Q: What does PBE0@PBE give for a (0 0 1)-oriented surface of tetragonal MoO₄Sr (9.1 Å film)?
A: The calculated E_gap is 6.2 eV.

Q: What does HSEsol give for TiGe2O6 (C2)?
A: The calculated E_gap is 5.8 eV.

Task: estimate the DFT-r2SCAN result for a (1 1 0)-oriented surface of AlN (F4̄3m) (6.2 Å film).
Answer: calculated E_gap 3.0 eV
Experiment gives bulk AlN (zinc blende, F-43m) a band gap of 5.34 eV (indirect).

Q: What does DFT-PBEsol give for the (10-10) surface of h-ZrRuP (P-62m) (11.1 Å film)?
A: The calculated E_gap is 0.0 eV.
In the lab, bulk ZrRuP (P-62m) shows a band gap of 0 eV (a metal, no gap).

Q: What does WC give for the (001) surface of scheelite SrWO4 (I41/a) (8.9 Å film)?
A: The calculated E_gap is 4.4 eV.

Q: What does WC give for RuW (R3̄m)?
A: The calculated E_gap is 0.0 eV.
Measurements on RuW (phase not stated) find a band gap of 0 eV (a metal, no gap).

Q: What does r2SCAN+D3(BJ) give for IPZn₂ (R3m)?
A: The calculated E_gap is 1.3 eV.

Q: What does DFT (LDA) give for ordered Hg₀.₈Zn₀.₂Te (I4̄m2)?
A: The calculated E_gap is 0.0 eV.

Task: estimate the DFT-HSE06 result for a sheet of GeS.
Answer: calculated E_gap 1.7 eV

Task: estimate the HSE06@PBE result for a (112̄0)-oriented surface of ordered PbSe₀.₅Te₀.₅ (R3̄m) (9.0 Å film).
Answer: calculated E_gap 1.5 eV
In the lab, bulk PbSe0.5Te0.5 (alloy, Fm-3m) shows a band gap of 0.3 eV (300 K, optical gap).

Task: estimate the r2SCAN+rVV10 result for a (0 1 0)-oriented surface of GeSc₂SeTe₃ (Imm2) (14.5 Å film).
Answer: calculated E_gap 0.4 eV

Task: estimate the DFT (LDA) result for orthorhombic CrO₃Y (remark: not the ground state).
Answer: calculated E_gap 0.9 eV

Q: What does WC give for the (110) surface of B2 ScCd (Pm-3m) (9.9 Å film)?
A: The calculated E_gap is 0.0 eV.

Q: What does DFT-PBEsol give for the (100) surface of BaCu2S2 (I4/mmm) (3.9 Å film)?
A: The calculated E_gap is 0.4 eV.
In experiments on bulk BaCu2S2 (α, Pnma), the band gap is 2.3 eV.

Task: estimate the HSE06@PBE result for a (112̄0)-oriented surface of layered α-AlLiO₂ (8.4 Å film).
Answer: calculated E_gap 5.2 eV

Q: What does DFT (LDA) give for a free-standing 2D crystal of ordered Zr₀.₅Ti₀.₅Se₂?
A: The calculated E_gap is 0.0 eV.